Computed values

According to HSE06 hybrid DFT, In3AlO6 in Cmc21 has a cell volume per atom of 11.9 Å3/atom.
At the PET-OMat-S (machine-learned potential) level, TaVGe in Imma (-2.4% uniaxial strain along [100]) shows a cell volume per atom of 15.2 Å3/atom.
According to BEEF-vdW, C11H17NO3 in No. 1 (at 4 gigapascals) has a cell volume per atom of 7.4 Å3/atom. Measurements on C11H17NO3 (P1) at ambient pressure find a volume of 8.79 Å³/atom (150 K, diffraction).
According to rVV10, C3H20N4S10 in No. 42 (at 0.5 gigapascals) has a cell volume per atom of 13.2 Å3/atom.
At the DFT (PBEsol) level, the Hf-Ti-Ru-Ni compound HfTiRuNi in No. 99 shows a cell volume per atom of 14.8 Å3/atom.
According to r2SCAN+D3(BJ), C18H10Se2 in No. 14 has a cell volume per atom of 10.7 Å3/atom.
At the EAM (force field) level, TiTaPt2AlCu3 in No. 25 ((001) biaxial strain, ε = -2%) (remark: doubtful: it relaxed to a cell whose proportions differ from the given one's by over 8%) shows a cell volume per atom of 14.0 Å3/atom.
According to PET-OMat-S (machine-learned potential), Y4Sb3Bi in Cmmm has a cell volume per atom of 30.4 Å3/atom.
According to r2SCAN+SOC, the V-Mo compound VMo8 in No. 139 has a cell volume per atom of 15.4 Å3/atom.
At the DFT (PBEsol) level, Sn3Pb4SeTe6 in No. 12 shows a cell volume per atom of 31.8 Å3/atom.
At the r2SCAN meta-GGA level, Mg2SnSiAs4 in I-4 shows a cell volume per atom of 25.4 Å3/atom.
At the HSE12s level, the W-Ta-Ti-Al compound W3Ta2TiAl2 in No. 6 shows a cell volume per atom of 16.0 Å3/atom.
At the HSE06 hybrid DFT level, Mg2PbCl6 in P-31m shows a cell volume per atom of 25.4 Å3/atom.
According to MACE-MPA-0 (machine-learned potential), the Fe-Co-Pd compound FeCo3Pd in No. 2 (uniaxial strain ε = +1% along [010]) has a cell volume per atom of 12.3 Å3/atom.
At the vdW-DF2 level, HfVSe3Te in No. 156 shows a cell volume per atom of 27.6 Å3/atom.
At the PBE0 level, CsNaGeF6 in No. 149 shows a cell volume per atom of 19.3 Å3/atom.